DFT results

Ba2Cu3O5 (space group Cmmm) by DFT-LDA => density of states N(E) averaged over approximately E_F ± 0.4 eV 0.310 states/eV per atom
Pd5 Pt1 V2 (space group I4/mmm, No. 139) by r2SCAN meta-GGA => density of states N(E) averaged over approximately E_F ± 0.4 eV 0.927 states/eV per atom, electron spin polarization in an energy window around E_F 56.38 %, highest zone-center phonon frequency of the computed cell 246.3 1/cm, highest spin magnetic moment among all atomic sites 1.728 Bohr magnetons, mixing energy relative to VPt3 and VPd3 in the Pm-3m structure -18.54 meV atom⁻¹
Ca1 Fe2 Ge4 Ir2 Sr1 (space group C222, No. 21) by r2SCAN meta-GGA => density of states N(E) averaged over approximately E_F ± 0.4 eV 0.561 states/eV per atom, electron spin polarization in an energy window around E_F -13.43 %, highest zone-center phonon frequency of the computed cell 249.1 1/cm, highest spin magnetic moment among all atomic sites 2.801 Bohr magnetons, mixing energy relative to CaIrFeGe2 and SrIrFeGe2 in the I-4m2 structure 5.156 meV atom⁻¹
SrZn2InSi (space group C2) by OFR2 => density of states N(E) averaged over approximately E_F ± 0.4 eV 0.229 states/eV per atom
Ag4 La3 Lu1 O4 (space group I4mm, No. 107) by HSE06 hybrid DFT => density of states N(E) averaged over approximately E_F ± 0.4 eV 0.186 states/eV per atom
As1 Hf4 P1 Te4 (space group C2/m, No. 12) by r²SCAN+D3(BJ) => density of states N(E) averaged over approximately E_F ± 0.4 eV 0.308 states/eV per atom, highest zone-center phonon frequency of the computed cell 346.4 1/cm, mixing energy relative to Hf2PTe2 and Hf2AsTe2 in the R-3m structure 0.753 meV atom⁻¹
9R-BaRuO3 (space group R-3m), +1.6% uniaxial strain along [0001], other dimensions held by WC => density of states N(E) averaged over approximately E_F ± 0.4 eV 0.598 states/eV per atom
Pd4Se7S (space group P3m1) by rVV10 => density of states N(E) averaged over approximately E_F ± 0.4 eV 0.427 states/eV per atom, highest zone-center phonon frequency of the computed cell 257.8 1/cm, mixing energy relative to PdSe2 and PdS2 in the P-3m1 structure 1.762 meV atom⁻¹
Ag3 Se5 Te1 Tl3 (space group Cm, No. 8) by HSE06 hybrid DFT => density of states N(E) averaged over approximately E_F ± 0.4 eV 0.433 states/eV per atom
Hf1 Rh2 Sc1 (space group Fm-3m, No. 225) by r2SCAN meta-GGA => density of states N(E) averaged over approximately E_F ± 0.4 eV 0.671 states/eV per atom
Nb3WS8 (space group R-3m) by rVV10 => density of states N(E) averaged over approximately E_F ± 0.4 eV 0.537 states/eV per atom, Hill shear modulus 22.07 GPa, Young's modulus E in the Hill approximation 57.25 GPa, elastic modulus C11 140.8 GPa, elastic modulus C12 27.40 GPa, elastic modulus C13 15.98 GPa
Cu2 Ni1 P4 Pt1 Sr4 (space group Imm2, No. 44), +1% isotropic strain within the (001) plane by r2SCAN meta-GGA (remark: doubtful) => density of states N(E) averaged over approximately E_F ± 0.4 eV 0.295 states/eV per atom
AuAg (space group Pmma) by r2SCAN meta-GGA => density of states N(E) averaged over approximately E_F ± 0.4 eV 0.271 states/eV per atom, directionally averaged bare plasma frequency 8.144 eV, mean ρ_0 × λ over crystal directions 10.27 10⁻¹⁶ Ω m² [experiment: Au0.5Ag0.5 (alloy, Fm-3m): plasma energy = 9.02 eV (film, Drude term of a Drude plus two-critical-point model)]
Al2 Nb3 V3 (space group I4mm, No. 107) by DFT (PBEsol) => density of states N(E) averaged over approximately E_F ± 0.4 eV 0.805 states/eV per atom, Hill shear modulus 50.31 GPa, Young's modulus E in the Hill approximation 136.8 GPa, highest zone-center phonon frequency of the computed cell 343.0 1/cm, mixing energy relative to V3Al and Nb3Al in the P4/mmm structure 54.82 meV atom⁻¹, Poisson's ratio ν_H in the Hill approximation 0.360
La3 P1 S2 (space group C2/m, No. 12) by BEEF-vdW => density of states N(E) averaged over approximately E_F ± 0.4 eV 0.538 states/eV per atom
C1 Ge2 Pb4 Si1 (space group I-42m, No. 121) by HSE06 hybrid DFT => density of states N(E) averaged over approximately E_F ± 0.4 eV 0.107 states/eV per atom, mixing energy relative to CGe2Si5 and CGe2Pb5 in the I-42m structure 162.6 meV atom⁻¹
Ga2 Ge3 La4 Si3 (space group C2, No. 5) by vdW-DF2 => density of states N(E) averaged over approximately E_F ± 0.4 eV 0.499 states/eV per atom, mixing energy relative to La2GaSi3 and La2GaGe3 in the Imm2 structure 9.475 meV atom⁻¹
In1 Pd9 Sb2 (space group P-3m1, No. 164) by rev-vdW-DF2 => density of states N(E) averaged over approximately E_F ± 0.4 eV 0.397 states/eV per atom
Cr1 Te2 (space group Pa-3, No. 205) by HSE06 hybrid DFT => density of states N(E) averaged over approximately E_F ± 0.4 eV 0.346 states/eV per atom, electron spin polarization in an energy window around E_F 78.45 %, highest spin magnetic moment among all atomic sites 4.022 Bohr magnetons
Ir3 Ni5 Ta4 (space group C2/m, No. 12) by DFT (PBEsol) => density of states N(E) averaged over approximately E_F ± 0.4 eV 0.831 states/eV per atom, Hill shear modulus 107.9 GPa, Young's modulus E in the Hill approximation 284.4 GPa, highest zone-center phonon frequency of the computed cell 240.8 1/cm, mixing energy relative to TaIr2 and TaNi2 in the Cmmm structure 8.581 meV atom⁻¹, Poisson's ratio ν_H in the Hill approximation 0.318
Ir7 Ni1 Ta4 (space group C2/m, No. 12), -2% isotropic strain within the (001) plane by optB86b-vdW => density of states N(E) averaged over approximately E_F ± 0.4 eV 0.573 states/eV per atom
Mo1 V1 Zr2 (space group R-3m, No. 166) by HSE06 hybrid DFT => density of states N(E) averaged over approximately E_F ± 0.4 eV 0.870 states/eV per atom, highest spin magnetic moment among all atomic sites 2.681 Bohr magnetons
Cu2CoSiSe4 (space group Fmm2) by DFT (PBEsol) => density of states N(E) averaged over approximately E_F ± 0.4 eV 0.462 states/eV per atom, highest spin magnetic moment among all atomic sites 1.907 Bohr magnetons
EuGe2-type CaSi2 by LAK => density of states N(E) averaged over approximately E_F ± 0.4 eV 0.140 states/eV per atom